First-principles data

Within EAM (force field), PtAg (P4/mmm) is found to have a bulk modulus of 192 GPa.
Within LDA, the neutral N vacancy (V_N) (site 8 of 8) in GeSi5N8 (Pm) (calculated in a cell of 28 atoms) is found to have a mean outward shift of the defect site's first shell of neighbours of -0.090 Å and a largest shift of a host atom of 0.191 Å.
The (100) facet of titanium(IV) oxide(B) (C2/m) (d_slab = 11.7 Å) was studied in revPBE, where its electron affinity equals 4.52 eV. Experimentally, TiO2 (rutile, P42/mnm) has an electron affinity of 4 eV (single crystal, derived from Au barrier height, assuming effective mass 9 m0, Au Schottky barrier).
Within PBEsol, the (100) facet of lithium aluminum tetrabromide (LiAlBr4) (Cmmm) (d_slab = 16.8 Å) is found to have a mean distance to the nearest neighbour of 2.454 Å, a distance between the film's outermost nuclei of 15.76 Å and a shortest distance between two atoms of 2.347 Å.
Within HSE06@PBE, AlGaS3(010) surface (Cc) (d_slab = 12.8 Å) is found to have an ionization energy of 7.17 eV.
Within GLLB-SC, CdZnBr4 (C2/m) (remark: doubtful) is found to have a hole mass (harmonic mean over directions) of 1.203 m_e.
B at the C position (B_C) (site 2 of 2) in hafnium(IV) carbide (HfC) (P63mc) (1/16 substitution) was studied in r2SCAN, where its computed gap between filled and empty levels equals 0.000 eV.
Within PBE, TiHfSr2O6 (I4/m) (remark: doubtful) is found to have a hole mass (harmonic mean over directions) of 1.798 m_e.
Within vdW-DF-cx, Nb at the W position (Nb_W) in MoWS2Se2 (P-6m2) (1/4 substitution) is found to have a computed widest gap near the Fermi level of 0.315 eV and a computed gap between filled and empty levels of 0.000 eV. When MoWS2Se2 (alloy, P63/mmc) is measured, the optical gap is 1.74 eV (nanostructure, UV-Vis absorbance).
Within PET-MAD-S 1.6 (machine-learned potential), an atomically thin sheet of Mg3Br5Cl (remark: doubtful: the cell and its end members may not have kept one structure) is found to have an energy of mixing from MgCl2 and MgBr2 as such sheets of 1.410 meV/atom.
Within r2SCAN, S at the N position (S_N) (site 3 of 4) in trigermanium tetranitride (Ge3N4) (P31c) (1/16 substitution) is found to have a lattice constant a of 8.323 Å, a lattice constant c of 6.025 Å, a mean distance from the doped site to its 3 nearest neighbours of 2.343 Å and a change in volume per atom of 2.918 %.
Within PBEsol, vanadium at the Ta position in IrTaO4 (Pmn21) (1/4 substitution) (remark: doubtful) is found to have a density of states within about 0.4 eV of the Fermi level of 0.362 states/eV per atom, a net spin moment of the cell of 1.62 μB and a largest spin moment on one atom of 1.228 μB.